With GGA-PBE, we obtain for Hf2Zr3C5 (R-3m) (+0.5% biaxial strain in the (10-10) plane) a strain component in the direction normal to (101̄0) of -0.253 %.
With MACE-MPA-0 (machine-learned potential), we obtain for Ba₂SrIrO₆ (Fm3̄m, #225) (remark: not the ground state) a formation enthalpy of -2.2 eV per atom.
With GGA-PBE, we obtain for an atomically thin sheet of Mo₂S₃Se (biaxial strain ε_∥ = +0.5%) an avg. NN distance r_NN of 2.435 Å, a thickness t measured between outermost atomic centres of 3.273 Å, a shortest bond length from S to its first coordination sphere of 2.409 Å and a longest S bond length in the first coordination shell of 2.424 Å.
With MACE-MPA-0 (machine-learned potential), we obtain for PbAs2Nb2O9 (I4/mmm) a formation enthalpy of -1.9 eV per atom.
With MACE-MPA-0 (machine-learned potential), we obtain for zinc-blende GaAs (F-43m) a formation enthalpy of -0.4 eV per atom. Experiment gives GaAs (F-43m) a formation enthalpy of -71 kJ/mol (298 K).
Calculations on Si2CGe (P3m1) (+0.5% biaxial strain in the (0001) plane) with GFN1-xTB (tight binding) yield a density of electronic states g(E) within roughly 0.4 eV on either side of the Fermi level of 0.100 states/eV per atom, an E(ε) − E(0) of 0.475 meV atom⁻¹ and a direction-averaged in-plane stress σ_ip (positive for tension) of 0.967 GPa.
With GGA-PBE, we obtain for Na₄TiP₂O₉ (Cmme, #67) (strained +6.75% in shear between [010] and [100]) a computed VBM–CBM gap of 2.9 eV.
With PW91, we obtain for Na₂ZnVO₄ (P6̄m2, #187) (remark: doubtful) a near-E_F spin polarization of -13.81 % and a max. atomic spin moment m_s of 0.216 Bohr magnetons.
With PBE+D3(BJ), we obtain for silicon dioxide (SiO₂) (P6₂22, #180) (+3% strain along [0001], no Poisson relaxation) a computed VBM–CBM gap of 5.7 eV. Experimentally, unstrained SiO2 (phase not stated) has a band gap of 8.6 eV (bulk).
With GGA-PBE, we obtain for PbCdSeTe (P3m1, #156) a minimum optical phonon frequency ω_min at the Γ point (imaginary modes negative) of 22.61 cm⁻¹.
Calculations on TaHf2NbSi4 (Pmmm) with LDA (VWN) yield a density of electronic states g(E) within roughly 0.2 eV on either side of the Fermi level of 0.477 states/eV per atom.
With AM05, we obtain for Ag₂ZnGeS₄ (I4̄, #82) (-0.75% isotropic strain within the (001) plane) a computed direct band gap of 0.999 eV. As measured, unstrained Ag2ZnGeS4 (tetragonal, I-42m) has a band gap of 2.5 eV.
Calculations on WMo2 (Fmmm) (-2% uniaxial strain along [001]) with GGA-PBEsol yield a density of electronic states g(E) within roughly 0.2 eV on either side of the Fermi level of 0.543 states/eV per atom, an average Fermi velocity of 7.731 10⁵ m/s, an E(ε) − E(0) of 6.593 meV atom⁻¹ and a uniaxial stress (+ tensile, − compressive) of -6.795 GPa.
Calculations on VMoN₂ (P6̄m2, #187) with GGA-PBE (remark: doubtful: it includes the strain energy of another functional's geometry) yield a formation enthalpy of -0.7 eV per atom.
Calculations on CsFe₂SiAs (I4mm, #107) (+1% isotropic strain within the (001) plane) with GGA-PBEsol yield an a-axis length of 3.705 Å, a length of lattice vector c of 15.28 Å, a theoretical density of 5.505 g/cm3, an avg. NN distance r_NN of 2.541 Å, a shortest bond length from Cs to its first coordination sphere of 3.563 Å and a longest Cs bond length in the first coordination shell of 3.705 Å.
With DFT-LDA, we obtain for Cr₂SbTe (P6̄m2, #187) a net spin moment of 1.4 μB per atom.
Calculations on Ru₃IrO₈ (C2/m, #12) (-0.75% isotropic strain within the (001) plane) with MACE-MPA-0 (machine-learned potential) yield a volume of 11 A^3/atom.
With DFT-LDA, we obtain for lanthanum niobate (LaNbO₄) (P4̄m2, #115) a formation enthalpy of -3.3 eV per atom.
Calculations on RbSnF3 (Pm-3m) with GGA-PBEsol yield a volume of 20 A^3/atom. When RbSnF3 (P21/c) is measured, the volume is 20.64 Å³/atom (296 K, diffraction).
Calculations on antimony(III) telluride (Sb₂Te₃) (Pnma, #62) with r2SCAN+D3(BJ) (remark: doubtful: it includes the strain energy of another functional's geometry) yield a formation enthalpy of -0.1 eV per atom. In experiments on Sb2Te3 (rhombohedral, R-3m), the formation enthalpy is -0.117 eV/atom (298 K).
Calculations on LiAgClBr (P4/mmm, #123) (+2.4% isotropic strain within the (100) plane) with GGA-PBEsol yield a computed direct band gap of 2.977 eV.
With GGA-PBE, we obtain for Mn₃Co₃C₈ (R3̄m, #166) a formation enthalpy of 1.0 eV per atom.
Calculations on MoReS₄ (R3m, #160) (1.5 GPa) with optB88-vdW yield a computed VBM–CBM gap of 0.0 eV.
Calculations on Be₂Mn (P6₃/mmc, #194) (-0.8% isotropic strain within the (0001) plane) with GGA-PBEsol yield a volume of 8 A^3/atom.